| compound | symmetry | functional | remark | result | experimental value |
|---|---|---|---|---|---|
| Sr2OIF | Cmme | r²SCAN+rVV10 | - | density of states effective mass for electrons 0.50 m_e; effective density of states in the conduction band at 300 K 9e+18 cm^-3; energy distance from the lowest conduction band to the next 0.02 eV; effective mass (holes) 2.9 m_e; m<sub>dh</sub>* 5.4 m_e; effective valence band density of states (300 K) 3.2e+20 cm^-3 | - |
| C<sub>10</sub>H<sub>14</sub>MnN<sub>4</sub>O<sub>8</sub> | No. 2 | r²SCAN+rVV10 | - | volume 9.1 Å3/atom | volume 9.62 Å³/atom (100 K, diffraction) |
| KAgSiAs<sub>2</sub> | No. 67 | r²SCAN+rVV10 shifted to the HSE06 gap | - | RI at 589 nm (along a) 2.92; refractive index along the b axis at 589 nm 2.76; refractive index along the c axis at 589 nm 3.45 | - |
| cesium yttrium gold telluride CsYAuTe<sub>3</sub> | No. 63 | r²SCAN+rVV10 | - | hyperbolic bandwidth 0.54 eV; average interband ε₂ between 800 and 2500 nm 6.3 | - |
| Sr<sub>4</sub>AsI<sub>5</sub> | No. 12 | r²SCAN+rVV10 | - | ΔE(VB1–VB2) 0.16 eV | - |
| Ti6ZnSb | Pm-3 | DFT-r2SCAN | - | mean Bader basin volume V<sub>Bader</sub> of Ti 14.3 Å³; mean Bader basin volume V<sub>Bader</sub> of Zn 22.1 Å³; mean Bader basin volume V<sub>Bader</sub> of Sb 28.1 Å³ | - |
| Ac<sub>2</sub>SeF<sub>4</sub> | No. 166 | DFT-r2SCAN | - | ΔE<sub>hull</sub> 0.0 meV per atom; cohesion energy 5.97 eV/atom; density ρ 7.81 g cm⁻³; ΔE<sub>f</sub> with SOC -4.096 eV/atom | - |
| SnI<sub>4</sub> (tin(IV) iodide) | No. 215 | r²SCAN+rVV10 | - | density of states effective mass for electrons 0.41 m_e; effective density of states in the conduction band at 300 K 6.6e+18 cm^-3; energy distance from the lowest conduction band to the next 2.76 eV; effective mass (holes) 1.6 m_e; m<sub>dh</sub>* 7.5 m_e; effective valence band density of states (300 K) 5.1e+20 cm^-3 | - |
| rock-salt holmium monotelluride | No. 225 | r²SCAN+rVV10 | - | real permittivity ε′ at 633 nm -2.8; absorptive part ε<sub>2</sub> of the complex permittivity for 633 nm light 3.5 | - |
| calcium rhodium silicide Ca<sub>2</sub>RhSi | No. 160 | r²SCAN+rVV10 | - | number of 4d electrons per rhodium atom in filled states 8.7; Rh 4d-band center vs. E<sub>F</sub> (occupied states) -2.79 eV; number of 3p electrons per silicon atom in filled states 3.3; Si 3p-band center vs. E<sub>F</sub> (occupied states) -2.96 eV | - |
| Ti5Cr | Cmmm | DFT-r2SCAN | - | number of 3d electrons per titanium atom in filled states 2.9; Ti 3d-band center vs. E<sub>F</sub> (occupied states) -1.11 eV; number of 3d electrons per chromium atom in filled states 5.0; Cr 3d-band center vs. E<sub>F</sub> (occupied states) -2.21 eV | - |
| strontium vanadium fluoride SrV<sub>2</sub>F<sub>6</sub> | No. 162 | r²SCAN+U | - | main component V<sub>zz</sub> of the EFG tensor at Sr -3.30 ×10²¹ V/m²; strontium electric field gradient (EFG) asymmetry parameter 0.00; Sr NQCC (absolute value) 24.3 MHz; highest Sr NQR frequency 4.05 MHz; main component V<sub>zz</sub> of the EFG tensor at V 0.36 ×10²¹ V/m²; vanadium electric field gradient (EFG) asymmetry parameter 0.00 | - |
| rhodium platinum antimonide RhPtSb<sub>6</sub> | No. 12 | r²SCAN+rVV10 | - | DOS(E<sub>F</sub>) (with SOC) 0.53 per eV per atom | - |
| usovite-type Ba<sub>2</sub>CaCuV<sub>2</sub>F<sub>14</sub> | - | r²SCAN+U | - | shear modulus 29.3 GPa; elastic modulus (E) 75.1 GPa; lateral contraction ratio ν 0.28; density ρ 4.52 g cm⁻³; K 56.9 GPa; universal elastic anisotropy (A<sub>U</sub>) 0.18 | - |
| ScNiB4 | Pbam | DFT-r2SCAN | - | plasma energy 3.32 eV; Fermi-surface rms average of v<sub>F</sub> 3.58 ×10⁵ m/s; resistivity–mean free path product (ρλ) 17.1 ×10⁻¹⁶ Ω m²; ω<sub>p</sub>,min 2.35 eV; maximum plasma frequency 4.22 eV; product of bulk resistivity and mean free path (ρ<sub>0λ</sub>) along the optimal axis 11.0 ×10⁻¹⁶ Ω m² | - |
| barium yttrium iron oxide Ba<sub>2</sub>YFeO<sub>5</sub> | No. 36 | r²SCAN+U | - | volume 16.6 Å3/atom | - |
| LaCrSe3 | Pnma | r²SCAN shifted to the HSE06 gap | - | RI at 589 nm (along a) 3.73; refractive index along the b axis at 589 nm 3.59; refractive index along the c axis at 589 nm 3.77 | - |
| cobalt titanium niobium oxide CoTiNbO<sub>6</sub> | No. 102 | DFT-HSE06 | - | computed minimum direct energy gap 2.64 eV; computed E<sub>g</sub>^SOC 2.64 eV | - |
| ordered Ag<sub>3</sub>In<sub>0.8</sub>Ga<sub>0.2</sub> | No. 123 | DFT-r2SCAN | - | DOS at the Fermi level 0.27 per eV per atom | - |
| strontium manganese sulfide Sr<sub>5</sub>MnS<sub>6</sub> | No. 12 | r²SCAN+rVV10 shifted to the HSE06 gap | - | photon energy at which the direct absorption coefficient reaches 1 μm⁻¹ 3.77 eV; computed optical absorption onset relative to E<sub>g</sub> 0.42 eV; photon energy at which the direct absorption coefficient reaches 10 μm⁻¹ 4.26 eV; direct-transition absorption coefficient α(589 nm) 0.00 per μm; η<sub>max</sub> of an ideal 0.5 μm thick solar cell (direct transitions only) 0.5 % | - |
| Li5Ce5Si4N12 | P-4b2 | DFT-r2SCAN | - | average net Bader charge per Li atom 0.87 e; average net Bader charge per Ce atom 1.88 e; average net Bader charge per Si atom 3.14 e; average net Bader charge per N atom -2.19 e | - |
| ErCoGe2 | Cmcm | DFT-r2SCAN | - | mean Bader basin volume V<sub>Bader</sub> of Er 15.9 Å³; mean Bader basin volume V<sub>Bader</sub> of Co 14.0 Å³; mean Bader basin volume V<sub>Bader</sub> of Ge 19.3 Å³ | - |
| scandium ruthenium germanide Sc<sub>4</sub>Ru<sub>7</sub>Ge<sub>6</sub> | No. 229 | DFT-r2SCAN | - | formation energy per atom -0.65 eV/atom | - |
| Tl2Sr2US6 | C2/m | r²SCAN+rVV10 | - | formation energy per atom -1.50 eV/atom | - |
| AgGeTeS | No. 8 | r²SCAN+rVV10 | - | interband ε<sub>2</sub> at 0.5 eV 1.8; interband ε<sub>2</sub> at 0.75 eV 6.2; interband ε<sub>2</sub> at 1 eV 8.8; interband ε<sub>2</sub> at 1.25 eV 6.2; interband ε<sub>2</sub> at 1.5 eV 4.2; interband ε<sub>2</sub> at 2 eV 3.5 | - |
| calcium iridium silicide Ca<sub>3</sub>Ir<sub>4</sub>Si<sub>4</sub> | No. 71 | DFT-r2SCAN | - | average interband ε₂ between 800 and 2500 nm 34 | - |
| Hf<sub>4</sub>CN<sub>3</sub> | No. 221 | DFT-r2SCAN | metallic, and in good metals electrons carry most of the heat | electronic thermal conductivity from the Wiedemann–Franz law at 300 K 50 W/(m·K); ratio of bulk to shear moduli (K/G) 1.47; longitudinal wave speed c<sub>L</sub> 6.23 km s⁻¹; shear wave velocity 3.73 km s⁻¹; v<sub>m</sub> 4.12 km s⁻¹; Debye temperature θ<sub>D</sub> 539 K; κ<sub>ph</sub>,min 1.5 W/(m·K) | - |
| Ni<sub>4</sub>Al intermetallic | No. 87 | r²SCAN + SOC | - | orbital moment of Ni for c-axis magnetisation 0.024 Bohr magnetons; orbital moment per Ni atom (M ∥ a) 0.031 Bohr magnetons | - |
| C<sub>16</sub>H<sub>18</sub>O<sub>2</sub> | No. 43 | r²SCAN+rVV10 | - | average net Bader charge per C atom 0.10 e; average net Bader charge per H atom 0.04 e; average net Bader charge per O atom -1.16 e | - |
| LaAuGa2Al | Imm2 | DFT-r2SCAN | - | interband ε<sub>2</sub> at 3 eV 17; interband ε<sub>2</sub> at 5 eV 7.5 | - |
| rhombohedral Ca3SiO5 | R3m | r²SCAN shifted to the HSE06 gap | - | long-wavelength index of refraction 1.73; electronic dielectric constant 2.98; n at 589 nm 1.75; long-wavelength refractive-index anisotropy 0.017; birefringence value (Δn) at λ = 589 nm 0.017; Abbe no. 50 | refractive index 1.723 (hatrurite, at 589 nm, in the basal plane), size of the birefringence 0.006 (hatrurite, at 589 nm, approximate value, natural mineral) |
| niobium nickel antimonide NbNiSb | No. 62 | DFT-r2SCAN | - | number of 4d electrons per niobium atom in filled states 4.5; Nb 4d-band center vs. E<sub>F</sub> (occupied states) -2.61 eV; number of 3d electrons per nickel atom in filled states 9.0; Ni 3d-band center vs. E<sub>F</sub> (occupied states) -2.42 eV; number of 5s electrons per antimony atom in filled states 1.5; Sb 5s-band center vs. E<sub>F</sub> (occupied states) -11.11 eV | - |